Simulation summary

Within Boltzmann equation in r2SCAN, NiSi3P4 (I-42m) is found to have a share of the lattice thermal conductivity that is tunnelling between modes at 300 K by the Boltzmann equation in r2SCAN of 0.27 %, a ratio of the best direction's lattice thermal conductivity to the worst's at 300 K by the Boltzmann equation in r2SCAN of 1.16, a lattice thermal conductivity in r2SCAN at 300 K in the worst direction of 41.9 W/(m K), a mean width of the phonons, as a share of their frequency, at 300 K by the Boltzmann equation in r2SCAN of 0.40 % and a mean lattice thermal conductivity at 300 K by the Boltzmann equation in r2SCAN of 46.39 W/(m K). Measurements on it find a thermal conductivity of 10 W/(m K) (polycrystal, 300 K, PPMS thermal transport option). Within DFT-r2SCAN, Sc4GaTe (Pnma) (remark: the magnetic order is undecided) is found to have a net magnetic moment of 0.00 μB per atom.